Simulation summary

GGA-PBEsol run on strontium copper nickel phosphide SrCuNiP2 (#119) finished: bulk modulus = 107 GPa
GGA-PBEsol run on Zn4S2SeTe (#156) finished: lattice constant a = 3.963 Å, lattice constant c = 13.00 Å
HSE run on orthorhombic LaInO3 (Pnma) finished: calculated widest gap near the Fermi level = 4.338 eV, calculated gap between filled and empty levels = 4.338 eV
r²SCAN run on magnesium beryllium cadmium telluride MgBeCd2Te4 (#8) finished: hole mass (harmonic mean over directions) = 0.314 m_e
GGA-PBEsol run on Ru2CoAg intermetallic (#156), (11-20)-oriented surface, 8.1 Å film finished: density of states within about 0.2 eV of the Fermi level = 1.119 states/eV per atom, spin polarisation near the Fermi level = -14.67 %, largest spin moment on one atom = 1.718 μB
r²SCAN run on Sr3BeN2O(110) surface (#123), 13.2 Å film finished: surface energy = 0.61 J/m2
HSE run on NbNi (P4/nmm) finished: elastic constant C33 = 317.8 GPa, elastic constant C44 = 98.04 GPa, Poisson's ratio (Hill average) = 0.335
HSE12 run on calcium niobium bismuth oxide CaNbBi2O8 (#65), (010)-oriented surface, 3.6 Å film finished: density of states within about 0.2 eV of the Fermi level = 0.431 states/eV per atom
r²SCAN run on Y3RhNi intermetallic (#11), (010)-oriented surface, 3.9 Å film finished: surface energy = 1.05 J/m2
r2SCAN+rVV10 run on CsVN2 (Fd-3m), neutral V vacancy, 32-atom cell, from the pure elements finished: defect formation energy = 12.23 eV
r²SCAN run on TlSe-type InGaTe2 (I4/mcm), Ni substituting for Ga, 1 in 8 (remark: doubtful: the moment doesn't fit the electron count, so bands are partly filled on this k-mesh) finished: net spin moment of the cell = 1.903 μB, largest spin moment on one atom = 1.107 μB
BEEF-vdW run on Na2MnGeO4 (#7), Sb_Mn center, 1 in 4 finished: net spin moment of the cell = 16 μB, largest spin moment on one atom = 4.402 μB
HSE run on Cs3Li2Br5 (Imm2), neutral Li interstitial, 30-atom cell finished: calculated widest gap near the Fermi level = 4.503 eV, calculated gap between filled and empty levels = 0.274 eV, net spin moment of the cell = 1 μB, largest spin moment on one atom = 0.107 μB
r²SCAN run on Cd2Zn3SSe4 (C2), (100) surface, 9.1 Å film finished: electron affinity = 4.24 eV
HSE run on Ba2Ag intermetallic (#62) (remark: doubtful: it includes the strain energy of another functional's geometry) finished: energy of formation = -0.17 eV/atom
r²SCAN run on In2Al intermetallic (#70) (remark: doubtful) finished: density of states within about 0.4 eV of the Fermi level = 0.381 states/eV per atom
SevenNet-l3i5 (machine-learned potential) run on calcium ruthenium lead oxide CaRuPb2O6 (#14) finished: volume = 14.3 Å³/atom
r²SCAN run on cubic V4GaSe8(001) surface, 5.0 Å film finished: surface energy = 0.34 J/m2
r²SCAN run on Ti2Rh intermetallic (#63), (001)-oriented surface, 10.9 Å film finished: density of states within about 0.2 eV of the Fermi level = 1.068 states/eV per atom
HSE run on potassium rubidium tin oxide KRbSn2O3 (#166) finished: mean electron mass = 0.33 m_e
r²SCAN run on InGaPSb (#25), neutral Sb_Ga center (next to 2 P and 2 Sb), 32-atom cell finished: mean outward shift of the defect site's first shell of neighbours = 0.201 Å, largest shift of a host atom = 0.413 Å
LAK run on NaGeCl3 (#161), neutral Va_Ge center, 30-atom cell, from the pure elements (remark: doubtful: the cell isn't fully relaxed) finished: defect formation energy = 1.42 eV
GGA-PBEsol run on lead tin telluride Pb4SnTe5 (#139) finished: elastic constant C13 = 3.99 GPa, elastic constant C33 = 127.0 GPa, elastic constant C44 = 15.23 GPa, Poisson's ratio (Hill average) = 0.244, longitudinal speed of sound in a polycrystal = 3.212 km/s, transverse speed of sound in a polycrystal = 1.868 km/s
HSE run on LiLuSTe (#156) finished: calculated widest gap near the Fermi level = 2.490 eV, calculated gap between filled and empty levels = 2.490 eV
r²SCAN run on Ti2WCu4Al (P21/m), (010) surface, 8.4 Å film finished: mean distance to the nearest neighbour = 2.501 Å, distance between the film's outermost nuclei = 6.652 Å, shortest distance between two atoms = 2.431 Å
r2SCAN+SOC run on Ca2YAu2AgIn3 (#8), Cd_Ca center, 1 in 6 finished: density of states within about 0.4 eV of the Fermi level = 0.436 states/eV per atom
GGA-PBEsol run on Sc4AgZn2Al (R-3m), (10-10) surface, 5.5 Å film finished: work function = 3.22 eV
r2SCAN+D3(BJ) run on Ga8P5As3 (R3m) finished: calculated widest gap near the Fermi level = 1.415 eV, calculated gap between filled and empty levels = 1.415 eV
GGA-PBEsol run on hafnium vanadium oxide HfVO4 (#12), (100)-oriented surface, 12.1 Å film finished: ionization energy = 4.46 eV
r2SCAN+D3(BJ)-ATM run on Ag4CuIn3 intermetallic (#156) finished: density of states within about 0.4 eV of the Fermi level = 0.279 states/eV per atom
HSE run on LaCu10In (Pmmm), neutral Cu vacancy (site 1 of 5), 24-atom cell, from the pure elements (remark: doubtful: it includes the strain energy of another functional's geometry) finished: defect formation energy = 0.48 eV
BLYP run on lead hafnium oxide PbHfO3 (#148), (10-11)-oriented surface, 13.9 Å film finished: calculated band gap = 2.55 eV; vs observed: bulk PbHfO3 (perovskite, Pbam): band gap 3.4 eV (optical measurement)